Simulation summary

Pb$_3$Sn$_2$Se$_2$Te$_3$ in R3m, rhombohedral, (11$\bar{2}$0) facet, 8.8 Å slab by hybrid DFT (HSE06) => ionization potential (IP) 4.79 eV
Ta$_4$GaTe$_4$Se$_4$ in F$\bar{4}$3m, cubic, gallium-site aluminum, 1 of 4 replaced by hybrid DFT (HSE06) => substitution energy -0.27 eV
Fe in Fm$\bar{3}$m, cubic, (001) facet, 3.4 Å slab by vdW-DF-C09 (remark: doubtful) => magnetization M 2.70 μB per atom
Mg$_6$AgAl in I4/mmm, tetragonal, (100) facet, 4.5 Å slab by EAM (force field) => surface energy 0.55 J/m²
La$_8$GeSe$_4$S$_3$ in R$\bar{3}$m, rhombohedral by DFT (r2SCAN) => unit cell dimension a 8.528 Å, unit-cell parameter c 21.14 Å
LaAs2 in P21/c, (001) surface, 10.2 Å film by hybrid DFT (HSE06) => mean nearest-neighbor separation 2.668 Å, film thickness (nucleus to nucleus) 8.392 Å, shortest interatomic distance d$_{min}$ 2.487 Å
cubic perovskite BaNbO$_3$ in Pm$\bar{3}$m, cubic, niobium-site silicon, 1 of 7 replaced by hybrid DFT (HSE06) => substitution energy 1.72 eV
CuAlSTe in Cc, monoclinic by GAM => heat of formation -0.16 eV atom⁻¹
LaYGe$_3$ in C2/c, monoclinic, yttrium-site strontium, 1 of 6 replaced by hybrid DFT (HSE06) => DOS within ~0.4 eV of E$_F$ 0.407 states/eV per atom
TiVO4 in Pmma, (100) surface, 3.8 Å film by DFT (r2SCAN) (remark: doubtful: the result may have an error that comes from the set-up or the analysis) => largest on-site spin moment 0.838 μB
perovskite GdScO$_3$ by DFT (r2SCAN) => G$_{Hill}$ 88.54 GPa, aggregate Young's modulus Y (VRH) 227.7 GPa, largest on-site spin moment 6.917 μB, isotropic Poisson ratio (VRH) 0.286, longitudinal acoustic velocity (polycrystalline average) 6.669 km/s, polycrystalline transverse sound velocity 3.651 km/s; vs experiment: longitudinal speed of sound = 6.567 km/s, transverse speed of sound = 3.554 km/s
AgGa$_2$Se$_4$ in P$\bar{4}$2m, tetragonal, silver-site cadmium, 1 of 4 replaced by r2SCAN+SOC => DOS within ~0.4 eV of E$_F$ 0.388 states/eV per atom